DFT results

Compound & Symmetry & Functional & Remark & Volume [Å³ per atom] & measured \\
\hline
monoclinic Au2SnBi2 & P21/m, no. 11 & DFT (PBEsol) & - & 26.0 & - \\
tetragonal Mg2HfZrRh4 & P4/mmm, no. 123 & DFT (PBEsol) & - & 15.7 & - \\
tetragonal BaCdPt2Ga & I-4m2, no. 119 & DFT (PBEsol) & doubtful: it relaxed to a cell whose proportions differ from the given one's by over 8% & 21.9 & - \\
titanite-type CaGe2O5 & C2/c, no. 15 & rigid-ion Morse (force field) & - & 11.8 & CaGe2O5 (P1): volume = 11.28 Å³/atom (diffraction) \\
tetragonal ScRu2GeP & I4mm, no. 107 & PET-MAD-S 1.6 (machine-learned potential) & - & 15.8 & - \\
tetragonal Pb5C4Ge & I-4, no. 82 & DFT (PBEsol) & - & 20.5 & - \\
Rh2Cl2I3Br & P1 & rVV10 & - & 29.0 & - \\
rhombohedral SnZn3Se4 & R3m, no. 160 & DFT (PBEsol) & - & 25.2 & - \\
rhombohedral Hf3S & R-3c, no. 167 & PET-OMat-S (machine-learned potential) & - & 20.8 & - \\
Ga4PAs3 & P-4m2 & GFN1-xTB (tight binding) & - & 23.6 & - \\
tetragonal NdRuSi3 & I4mm, no. 107 & r2SCAN meta-GGA & - & 17.5 & - \\
CaAlF6 & Fm-3m & DFT (PBEsol) & - & 16.4 & - \\